Computed values

Ti6AgSb2 in P-62m was studied in r²SCAN, where its energy of formation equals -0.29 eV/atom.
Within r²SCAN, K2CrOCl5 in Cm, #8 is found to have a volume of 26.3 Å³/atom.
Nb6AlBi in Pm-3, #200 (in the Nb6InBi lattice) was studied in HSE, where its lowest optical phonon at the zone centre (negative if imaginary) equals -92.80 cm⁻¹.
Ge2LaNbO6 in R3, #146 was studied in vdW-DF2 (remark: doubtful: it relaxed to a cell whose proportions differ from the given one's by over 8%), where its calculated band gap equals 2.83 eV.
KAuO2 (potassium aurate(III)) in Cmcm, #63 ((001) in-plane biaxial strain of -0.75%) was studied in DSH, where its calculated smallest direct gap equals 5.732 eV.
Sn3CdSSe3 in R3m, #160 was studied in GGA-PBEsol, where its lattice constant a equals 4.131 Å, its lattice constant c equals 40.07 Å, its density equals 6.203 g/cm³ and its mean distance to the nearest neighbour equals 2.883 Å.
Within GGA-PBEsol, ordered Nb0.5Ta0.5Mo2 in Cmm2, #35 (remark: without LO-TO splitting) is found to have a top optical phonon of 257 cm-1.
Within r2SCAN+SOC, BaAuSb in I41md, #109 is found to have a density of states within about 0.4 eV of the Fermi level of 0.209 states/eV per atom.
Within HISS, SrRu2GeAs in I4mm, #107 ((001) in-plane biaxial strain of +2%) is found to have a volume of 19.3 Å³/atom.
Within GGA-PBEsol, Li4CuNBrCl in Imm2, #44 is found to have a lowest optical phonon at the zone centre (negative if imaginary) of 88.15 cm⁻¹.
Within AM05, ordered HgAs1.25P0.75 in P1, #1 (remark: doubtful) is found to have a hole mass (harmonic mean over directions) of 0.488 m_e.
HfTi2SiC4 in P3m1 (+0.8% biaxial strain in the (0001) plane) was studied in r2SCAN+D3(BJ)-ATM (remark: doubtful), where its mean electronic relative permittivity equals 14.22 and its long-wavelength refractive index (mean over directions) equals 3.771.
Within PET-OMat-S (machine-learned potential), Ti2Bi in I4/mmm, #139 (+3% (100) biaxial strain, out-of-plane dimension fixed) is found to have a lowest optical phonon at the zone centre (negative if imaginary) of 61.36 cm⁻¹.
Within mBEEF, KCoSe2 in R3m, #160 is found to have a hole mass (harmonic mean over directions) of 1.042 m_e.
Within r²SCAN, Pd5Ge in R32, #155 is found to have a volume of 14.8 Å³/atom.
ScNbW4 in F-43m was studied in GGA-PBEsol, where its Drude plasma energy (mean over directions) equals 4.531 eV, its resistivity times mean free path, ρλ (mean over directions) equals 16.14 10⁻¹⁶ Ω m², its Poisson's ratio (Hill average) equals 0.319, its longitudinal speed of sound in a polycrystal equals 5.064 km/s, its transverse speed of sound in a polycrystal equals 2.613 km/s and its elastic Debye temperature equals 335.6 K.
Within r²SCAN, KTlO2 in P63/mmc (on the lattice of KInO2) is found to have a calculated smallest direct gap of 1.667 eV.
Within PET-OMAD-S+D3(BJ) (machine-learned potential), CsKTeBr4I2 in I-4m2, #119 is found to have a volume of 34.5 Å³/atom.
Within BLYP+D3(BJ), Na2CsNbO4 in I-42m, #121 ((001) in-plane biaxial strain of -1%) is found to have a static permittivity of 6.2.
ordered Zn0.2Cd0.8S0.2Se0.8 in Imm2, #44 (shear strain of +1.5% between the [100] and [010] directions) was studied in r²SCAN (remark: without LO-TO splitting), where its top optical phonon equals 270 cm-1.
HfPt2Au in I4/mmm, #139 ((001) in-plane biaxial strain of +1%) was studied in r2SCAN-L, where its calculated band gap equals 0.00 eV.
MgCdZnS3 in Cm was studied in HSE, where its calculated band gap equals 3.11 eV.
Cu3ScS4 in Cmmm, #65 was studied in N12, where its energy of formation equals -0.49 eV/atom.
PbGe5Si2 in Pmm2, #25 was studied in DFT-LDA, where its volume equals 22.8 Å³/atom.
Sc2H2IBr3 in P3m1, #156 was studied in DFT-LDA (remark: without LO-TO splitting), where its top optical phonon equals 1076 cm-1.
LaS2 (lanthanum disulphide) in C2/m, #12 was studied in r²SCAN, where its mean distance from the La site to its 7 nearest neighbours equals 2.965 Å.
PbAlBHfSe6 in R3, #146 was studied in MACE-MPA-0+D3(BJ) (machine-learned potential), where its bulk modulus equals 36 GPa.
ZrZnGa2 in P4/mmm, #123 was studied in GGA-PBEsol (remark: without LO-TO splitting), where its top optical phonon equals 243 cm-1.
Y2CuAl in P4/mmm, #123 was studied in PET-OMAD-S (machine-learned potential), where its elastic constant C44 equals 46.58 GPa, its Poisson's ratio (Hill average) equals 0.276, its longitudinal speed of sound in a polycrystal equals 4.608 km/s, its transverse speed of sound in a polycrystal equals 2.565 km/s and its elastic Debye temperature equals 305.9 K.
Measurements on unstrained MnNi3 (Pm-3m) find a volume of 11.60 Å³/atom (diffraction). Within HSE, L12 MnNi3 in Pm-3m, #221 (ε_[001] = -1%, uniaxial) is found to have a volume of 11.6 Å³/atom.
Ru2CuAl in Fm-3m was studied in GAM, where its volume equals 13.4 Å³/atom.
Within GGA-PBEsol, NbCu in Cmcm, #63 is found to have a phonon-limited resistivity at 300 K of 27.2 μΩ cm.